half-Heusler ZrRuSb(110) slab; DFT-r2SCAN; γ_surf 1.4 J/m²
RaBaSiO4 (Pnma); DFT-r2SCAN; bulk modulus B 79 GPa
lithium vanadium cobalt boride (LiV4Co2B12) (#71); DFT-r2SCAN; formation energy from the elements -0.6 eV per atom
AgBI4 (#82); DFT-r2SCAN; ρ 4.68 g/cm^3; E_coh per atom 2.51 eV per atom
Li2Se2O7 (#2); DFT-HSE06; magnetic moment per atom 0.0 Bohr magnetons per atom
K2LiSb3O9 (P-3); DFT-r2SCAN; volume per atom 14 Å³/atom
bismuth iridium oxide (BiIrO3) (#15); r2SCAN+rVV10; ρ 10.92 g/cm^3; energy above the lowest-energy combination of other phases 119 meV/atom; E_coh per atom 4.75 eV per atom; electronic density of states at the Fermi level N(E_F) 0.31 per eV per atom
lithium zinc scandium sulfide (LiZn2ScS4) (#160); DFT-r2SCAN; volume per atom 20 Å³/atom
CrB-type YCo (Cmcm); DFT-r2SCAN; formation energy from the elements -0.1 eV per atom
yttrium cadmium titanium sulfide (Y2CdTi2S7) (#12); DFT-PBEsol; formation energy from the elements -1.5 eV per atom
platinum silicide (#198); DFT-r2SCAN; volume per atom 15 Å³/atom [measured: PtSi (Pnma): volume = 14.79 Å³/atom (diffraction)]
yttrium zinc ruthenium oxide (Y2ZnRuO6) (#4); DFT-r2SCAN; magnetic moment per atom 0.0 Bohr magnetons per atom